Simulation summary

lanthanum plutonium tungsten oxide La$_{12}$PuW$_5$O$_{36}$ (P$\bar{1}$) by r2SCAN meta-GGA => average volume per atom 16 Å³ per atom
α-MoO$_3$ by r2SCAN+U => average volume per atom 13 Å³ per atom [experiment: volume 12.68 Å³/atom (293 K, diffraction)]
Ba-Bi compound Ba$_7$Bi$_3$ (I4/mmm) by r2SCAN+rVV10 => average volume per atom 44 Å³ per atom
RbC$_8$Te (C2/m) by r2SCAN+rVV10 => average volume per atom 17 Å³ per atom
thallium indium aluminum sulfide Tl$_4$In$_3$AlS$_8$ (P4/nbm) by r2SCAN+rVV10 => average volume per atom 25 Å³ per atom
Ta2MoC3 (Immm) by r2SCAN meta-GGA => average volume per atom 11 Å³ per atom
Ti4Zn2O (Fd-3m) by r2SCAN meta-GGA => average volume per atom 14 Å³ per atom
TlIn$_3$O$_4$(OH)$_4$ (P$\bar{1}$) by HSE06+D3 => average volume per atom 10 Å³ per atom
MgBe$_2$(PO$_4$)$_2$ (C2/c) by PBE0 => average volume per atom 11 Å³ per atom
Rb-Ba-Ag compound Rb$_2$Ba$_3$Ag$_{18}$ (R$\bar{3}$m) by r2SCAN+rVV10 => average volume per atom 24 Å³ per atom
GeSi3 (R-3m) by r2SCAN+rVV10 => average volume per atom 21 Å³ per atom
Na(NH$_3$)I (P2$_1$/m) by r2SCAN+rVV10 => average volume per atom 17 Å³ per atom
Rb3Zr2I7 (Amm2) by r2SCAN+rVV10 => average volume per atom 43 Å³ per atom
zirconium gold carbide Zr$_6$Au$_3$C$_4$ (P6$_3$/mmc) by r2SCAN meta-GGA => average volume per atom 16 Å³ per atom
SrO (P63/mmc) by r2SCAN meta-GGA => average volume per atom 17 Å³ per atom [experiment: SrO (Fm-3m): volume 17.01 Å³/atom (diffraction)]
Mg$_2$SeS (P$\bar{6}$m2) by r2SCAN+rVV10 => average volume per atom 19 Å³ per atom
hafnium indium nitride Hf$_6$InN (R$\bar{3}$) by r2SCAN meta-GGA => average volume per atom 20 Å³ per atom
barium scandium oxide Ba$_3$Sc$_2$O$_6$ (R$\bar{3}$c) by r2SCAN meta-GGA => average volume per atom 16 Å³ per atom
TlSbO3 (P-31c) by r2SCAN+rVV10 => average volume per atom 17 Å³ per atom [experiment: TlSbO3 (P6322): volume 17.40 Å³/atom (diffraction)]
Sn7Ge24MoTe32 (R3m) by r2SCAN+rVV10 => average volume per atom 28 Å³ per atom
LaB$_5$C$_3$NH$_3$ (Cm) by HSE06 hybrid DFT => average volume per atom 9 Å³ per atom
barium vanadium oxide Ba$_5$V$_3$O$_{13}$ (P6$_3$/m) by r2SCAN+U => average volume per atom 18 Å³ per atom
thallium uranium oxide Tl$_2$U$_2$O$_7$ (Imma) by r2SCAN meta-GGA => average volume per atom 18 Å³ per atom
GdBi$_{11}$Ge$_{12}$Te$_{36}$ (C2) by r2SCAN+rVV10 => average volume per atom 34 Å³ per atom